First-principles data

Crystal  Space group  Case  expt.  Theory  Remark  Result
Hf3Zr2N5  Immm  -  -  PET-OMAD-S (machine-learned potential)  -  compression modulus 258 GPa
CuO4Sn2Zn  P4mm, No. 99  at 6 GPa  -  r²SCAN+rVV10  -  lattice parameter a 3.750 Å; unit-cell edge length c 7.284 Å; mass density 6.976 g/cc; mean nearest-neighbour distance 2.015 Å; shortest O–X distance (X in the first shell) 1.909 Å; maximum first-shell bond length around oxygen 2.156 Å
A15 Nb3Pt  -  +1.5% biaxial strain parallel to (111)  unstrained Nb3Pt (Pm-3n): volume = 17.16 Å³/atom (diffraction)  PBEsol  -  average volume per atom 17.1 Å³/atom
SiGeO4  Cmmm  -  -  SevenNet-0 (machine-learned potential)  -  lowest optical-branch frequency at the BZ center (negative for an imaginary mode) 200.9 cm⁻¹
hexagonal B2Ta  -  -  -  LDA  -  average DOS within approximately ±0.2 eV of the Fermi level 0.312 states/eV per atom; mean Fermi speed 9.173 10⁵ m/s
Mo2Re2S5Se3  Pm  +4.5% shear strain between [010] and [001]  -  optB88-vdW  -  theoretical bandgap energy 0.00 eV
MoSe4W  -  nanosheet  -  PBEsol  -  E_f -0.53 eV/atom
InSn2  P2  -  -  r²SCAN  doubtful: it includes the strain energy of another functional's geometry  E_f 0.09 eV/atom
Cd2TeS  Cm  -  -  PET-OMat-S (machine-learned potential)  -  E_f -0.54 eV/atom
InSbSeTe2  Imm2, No. 44  -  -  PBE  -  E_f -0.11 eV/atom
F3NiRb  Pm-3m, No. 221  -  -  PBEsol  -  largest single-site spin moment (m_max) 1.518 μB
8H-SZn  -  -2% biaxial strain parallel to (0001)  -  SevenNet-l3i5 (machine-learned potential)  -  elastic strain energy 7.231 meV per atom; average in-plane normal stress (+ tensile, − compressive) -2.943 GPa
GaP  -  +2% biaxial strain parallel to (110)  unstrained GaP (F-43m): electron mass = 0.34 m_e (300 K, optical)  LDA  -  me* 0.18 m₀
Pb2SSe  P4/mmm, No. 123  -  -  PBE  -  average volume per atom 28.6 Å³/atom
LaSc  P4/mmm  -1% biaxial strain in the (001) plane  -  PBEsol  -  average DOS within approximately ±0.2 eV of the Fermi level 1.080 states/eV per atom; mean Fermi speed 3.915 10⁵ m/s
CsLaO2  P4mm  -  -  rSCAN  -  theoretical bandgap energy 1.54 eV
AlAs2Ga3Sb2  P1, No. 1  P1-type order, 46% pairs of dissimilar atoms  -  revPBE  doubtful: it includes the strain energy of another functional's geometry  energy relative to the Cm ordering -6.320 meV per atom
rutile-type O2W  -  +1.2% biaxial strain parallel to (001)  unstrained O2W (P21/c): volume = 11.09 Å³/atom (diffraction)  PET-OMAD-S (machine-learned potential)  -  average volume per atom 11.2 Å³/atom
BrCsGeI2  Pmmm, No. 47  [100] axis strained uniaxially by +2%  -  PBE  -  lattice parameter a 4.567 Å; b-axis length 5.519 Å; unit-cell edge length c 8.162 Å; mass density 4.352 g/cc; mean nearest-neighbour distance 3.155 Å; shortest Br–X distance (X in the first shell) 2.760 Å
MoO6W  Pmm2, No. 25  [100] axis strained uniaxially by +3%  -  PBE  doubtful  elastic strain energy 15.76 meV per atom
KCaWNbO6  F-43m  at 2.5 GPa  -  r²SCAN  -  average volume per atom 12.3 Å³/atom
AsBrFe2  R-3m, No. 166  -  -  PBEsol  doubtful  largest single-site spin moment (m_max) 1.975 μB
Hf3O8Sn  Amm2, No. 38  -  -  r²SCAN  -  theoretical bandgap energy 3.35 eV
S3SeSn2  -  nanosheet  -  PBEsol  -  mean nearest-neighbour distance 2.592 Å; vertical height h between the lowest and highest atoms 3.095 Å; lattice parameter a 3.685 Å; b-axis length 6.376 Å; average distance from the Sn site to its 6 nearest neighbors 2.605 Å
AlAs2In  P3m1, No. 156  -  -  PBEsol  -  E_f -0.12 eV/atom
As5Ga3In2  C2, No. 5  -  -  PBE  -  lowest optical-branch frequency at the BZ center (negative for an imaginary mode) 66.72 cm⁻¹
HfO4Zr  I41/a, No. 88  -  -  PW91  doubtful: it includes the strain energy of another functional's geometry  E_f -3.56 eV/atom
Y2ScInN4  C2/m  -2.4% uniaxial strain along [001]  -  PET-MAD-S 1.6+D3(BJ) (machine-learned potential)  -  elastic strain energy 6.657 meV per atom; σ_uniaxial (tensile > 0) -6.790 GPa
InMn2NaTe4  I-42m, No. 121  -  -  PBEsol+U  -  magnetic moment per atom 0.00 μB per atom
O2Sn  P6222, No. 180  -  -  RPBE+D3  doubtful  reciprocal of the direction-averaged inverse hole effective mass 6.615 m₀
GaAlAsSb  P3m1  -1% biaxial strain in the (0001) plane  -  PBE+D3(BJ)  -  elastic strain energy 2.386 meV per atom; average in-plane normal stress (+ tensile, − compressive) -1.459 GPa
Cl6ScY  R3, No. 146  -  -  revPBE  doubtful: it includes the strain energy of another functional's geometry  E_f -2.27 eV/atom